Computed values

Y2Ge3N6 (space group No. 43) by r2SCAN → volume 13.8 Å³/atom
Co4Fe3B3 (space group No. 186) by r2SCAN → volume 9.3 Å³/atom
NbGe5 (space group No. 140) by r2SCAN → volume 18.8 Å³/atom
Na2B6Se3 (space group No. 167) by r2SCAN → volume 16.1 Å³/atom
Pt4Ti3Sb4 (space group No. 121) by r2SCAN → volume 21.4 Å³/atom
Ca2CoO4 (space group Fddd) by PBE0 → volume 14.0 Å³/atom
Cr2AlTe4 (space group No. 164) by r2SCAN → volume 27.7 Å³/atom
Cr2NbO6 (space group P63/mcm) by r²SCAN+U → volume 10.1 Å³/atom
Fe3PS6 (space group No. 8) by r²SCAN+rVV10 → volume 21.0 Å³/atom
C2N4Cl2 (space group No. 14) by HSE06+D3 → volume 16.1 Å³/atom
VBeCsS3 (space group No. 11) by HSE06 → volume 22.8 Å³/atom
tetragonal tungsten monoboride by r2SCAN → volume 10.3 Å³/atom; vs observed: volume = 10.27 Å³/atom (diffraction)